Computed values

Crystal; Space group; Case; Functional; Result; experiment
CoAs2O6; P-31m; -; r2SCAN+U; calculated least direct gap 3.25 eV; -
NbFeAs; Pnma; -; PBE; "shear modulus 101 GPa; Young's modulus 262 GPa"; -
Li2In; Cmcm; -; r2SCAN; energy of formation -0.36 eV/atom; -
HgGa2Te4 (mercury gallium telluride); I-42m; -; r2SCAN+rVV10; "density 6.58 g/cm³; energy above competing phases 181 meV/atom; cohesive energy 2.57 eV/atom; states at Fermi level 0.08 per eV per atom"; HgGa2Te4 (phase not stated): density 6.481 g/cm³ (X-ray diffraction)
Be2(BO3)(HF2); R32; -; r2SCAN; calculated band gap 6.95 eV; -
B2O3; I213; -; r2SCAN; volume 43.8 Å³/atom; B2O3 (P3121): volume 9.05 Å³/atom (diffraction)
TiCrGe; P-62m; without spin polarization; PBE; energy of formation -0.35 eV/atom; -
BaTiO3 (BTO); I-43m; -; r2SCAN; energy of formation -3.40 eV/atom; BaTiO3 (P4mm): formation enthalpy -1660 kJ/mol (298 K, Barin's thermochemical tables)
VS (vanadium monosulfide); Cmcm; -; r2SCAN+D4; energy of formation -1.34 eV/atom; VS (phase not stated): formation enthalpy -188 kJ/mol (298 K)
RbY2H7; Cmmm; -; PBE; energy of formation -0.38 eV/atom; -
CsSe; Immm; -; HSE06; calculated least direct gap 2.48 eV; -
BaTa2WSe6; P6_322; -; r2SCAN+rVV10; "shear modulus 35 GPa; Young's modulus 88 GPa"; -
NaBiO2; C2/c; -; r2SCAN; energy of formation -1.48 eV/atom; -
Cs2HfTe3; Cmcm; -; PBE; volume 46.6 Å³/atom; -
Mg4Ni2SiO8; I4/mmm; -; r2SCAN+U; "largest atomic moment 1.65 μB; magnetisation 0.00 T; lead of parallel spins over the best other order -116.5 meV per magnetic atom"; -
LiFePd2; P4/mmm; -; r2SCAN; energy of formation -0.26 eV/atom; -